Simulation summary

PBEsol predicts that a sheet of WTe2 (remark: without LO-TO splitting) has a top optical phonon of 249 cm-1.
GFN1-xTB (tight binding) predicts that wurtzite Si0.5Ge0.5 [P63mc] (ε_[11-20] = +2.4%, uniaxial) (remark: without LO-TO splitting) has a top optical phonon of 329 cm-1. In experiments on Si0.5Ge0.5 (diamond-type random alloy, Fd-3m), the highest zone-centre phonon is 490 cm⁻¹ (film, 300 K, Raman scattering).
PBEsol gives cesium calcium hydride [Pm-3m] (+2% equibiaxial strain in (111)) (remark: without LO-TO splitting) a top optical phonon of 999 cm-1.
PBEsol predicts that HfO2 [P42/nmc] (-3.6% biaxial strain in the (100) plane) (remark: without LO-TO splitting) has a top optical phonon of 724 cm-1. Experiment gives unstrained HfO2 (P21/c) a highest zone-centre phonon of 773 cm⁻¹ (Raman scattering).
PET-MAD-S 1.6 (machine-learned potential) predicts that ordered Ge0.5Si2.5N4 [I-4] (remark: without LO-TO splitting) has a top optical phonon of 949 cm-1.
revPBE gives CsCl-type ruthenium aluminide (remark: without LO-TO splitting) a top optical phonon of 309 cm-1.
SevenNet-0 (machine-learned potential) predicts that Pt2AuAg [Pmm2] (remark: without LO-TO splitting) has a top optical phonon of 166 cm-1.
PET-OMAD-S (machine-learned potential) gives Sc8AlBN10 [R-3m] (remark: without LO-TO splitting) a top optical phonon of 687 cm-1.
LDA gives AgSnN [P63mc] (remark: without LO-TO splitting) a top optical phonon of 470 cm-1.
PBEsol predicts that lanthanum monosilicide [Cmcm] (remark: without LO-TO splitting) has a top optical phonon of 332 cm-1.
LDA predicts that delafossite copper indium oxide [R-3m] (ε_[0001] = -3%, uniaxial) (remark: without LO-TO splitting) has a top optical phonon of 718 cm-1. Measurements on unstrained CuInO2 (3-layer polytype, R-3m) find a highest zone-centre phonon of 678 cm⁻¹ (powder, Raman).
LDA predicts that GaBNP [P-6m2] (constrained to the AlBNP lattice) (remark: without LO-TO splitting) has a top optical phonon of 1036 cm-1.
r2SCAN predicts that Si2CGe [I-42d] (+1.5% equibiaxial strain in (100)) (remark: without LO-TO splitting) has a top optical phonon of 685 cm-1.
PBE gives Al2NP [P3m1] (-1.5% equibiaxial strain in (10-10)) (remark: without LO-TO splitting) a top optical phonon of 651 cm-1.
PET-OMAD-S (machine-learned potential) predicts that ordered Ge1.5Si1.5N4 [P-6] (-2% equibiaxial strain in (0001)) (remark: without LO-TO splitting) has a top optical phonon of 1013 cm-1.
PET-OMat-S (machine-learned potential) predicts that MnCoNi6 [P4/mmm] (remark: without LO-TO splitting) has a top optical phonon of 280 cm-1.
PBEsol gives ordered CdS0.5Se0.5 [P-4m2] (+3% equibiaxial strain in (001)) (remark: without LO-TO splitting) a top optical phonon of 249 cm-1.
MACE-MPA-0+D3(BJ) (machine-learned potential) predicts that BiInTa2Se8 [P2] (remark: without LO-TO splitting) has a top optical phonon of 196 cm-1.
MACE-MPA-0 (machine-learned potential) predicts that PbGe3 [P-6m2] (constrained to the SnGe3 lattice) (remark: without LO-TO splitting) has a top optical phonon of 270 cm-1.
LAK predicts that silicon-I (remark: without LO-TO splitting) has a top optical phonon of 520 cm-1. In experiments on Si (Fd-3m), the highest zone-centre phonon is 520 cm⁻¹ (Raman scattering).
MACE-MPA-0 (machine-learned potential) predicts that Au2In [P63/mmc] (remark: without LO-TO splitting) has a top optical phonon of 135 cm-1.
PBE gives ScAlPAs [Pmm2] (remark: without LO-TO splitting) a top optical phonon of 359 cm-1.
PBE predicts that Na3As-type lithium phosphide (remark: doubtful; without LO-TO splitting) has a top optical phonon of 481 cm-1.
SCAN gives sulfur [P3121] (remark: without LO-TO splitting) a top optical phonon of 503 cm-1. In the lab, S (orthorhombic (rhombic), Fddd) shows a highest zone-centre phonon of 477 cm⁻¹ (100 K, Raman-active Ag internal mode, Raman scattering).